Crystal & Space group & Theory & Formation energy [eV/atom] & measured \\
\hline
thortveitite-type Mg2As2O7 & C2/m & HSE06 & -1.94 & - \\
CoBi12O20 & I23 & r²SCAN & -1.27 & - \\
SrMn2F6 & P-31m & r2SCAN+U+rVV10 & -3.34 & - \\
NiBi8Ge7Se20 & P3m1 & r2SCAN+rVV10 & -0.31 & - \\
As2S3 & P-1 & HSE06+D3 & -0.14 & As2S3 (P21/c): formation enthalpy -92 kJ/mol (with the value derived for the crystal, at 298 K, by fluorine combustion calorimetry) \\
YCu4Ag & F-43m & r²SCAN & -0.22 & - \\
TiLi2O3 & C2/c & HSE06 & -2.75 & TiLi2O3 (A): formation enthalpy -1670.7 kJ/mol (298 K) \\
LiMgGa2 & I4/mmm & r2SCAN+rVV10 & -0.22 & - \\